compound & symmetry & case & method & remark & result & lab value \\
\hline
Ba3ZnSb2O9 & P63/mmc & on the r2SCAN+rVV10 structure & r2SCAN & of the electrons alone, at long wavelengths & n 1.99; Δn 0.0307 & - \\
NbSe3 & P21/m & - & r2SCAN+D3 & - & net magnetization 0.00 μ_B/atom & - \\
o-Fe7C3 & Pnma & - & vdW-DF-cx & - & volume 8.8 Å³ per atom & volume = 9.31 Å³/atom (diffraction) \\
beta′-ZnCu & - & - & MS2 & - & sound velocity, longitudinal 4.68 km/s; transverse sound velocity vt 2.10 km/s; Debye characteristic temperature 271 K & Debye temperature = 299 K \\
CdIn2S4 & Fd-3m & on the r2SCAN structure & B3LYP & - & calculated Eg^dir 2.54 eV & smallest direct gap = 2.62 eV (spinel, 300 K, allowed transition, optical) \\
half-Heusler MnNiSb & F-43m & - & PBEsol & - & sound velocity, longitudinal 5.06 km/s; transverse sound velocity vt 2.64 km/s; Debye characteristic temperature 346 K & Debye temperature = 312 K (bulk, from wave vector dependent scattering, inelastic neutron scattering) \\
AlTi2C MAX phase & - & - & BLYP & - & formation energy -0.70 eV/atom & - \\
YAlO3 & Pnma & - & LAK & - & calculated band gap 6.32 eV & - \\
orthorhombic GaGd4SbS9 & Aea2 & - & HSEsol & - & calculated Eg^dir 3.07 eV & band gap = 2.41 eV (orthorhombic) \\
rock-salt strontium selenide & Fm-3m & - & BLYP & - & high-frequency dielectric constant ε∞ 4.92 & electronic permittivity = 4.33 (rock salt (B1)) \\
L12 PdCu3 & Pm-3m & - & PBE+D3 & - & formation energy -0.09 eV/atom & - \\
cryolite (sodium hexafluoroaluminate) & - & - & B3LYP & - & lattice constant a 5.426 Å; b-axis lattice constant 5.631 Å; lattice constant c 9.506 Å; β 124.61 degrees & a = 5.392, b = 5.601, c = 7.756 Å (monoclinic alpha phase, powder, 5 K, P21/n setting, neutron diffraction, on the paper's own axes) \\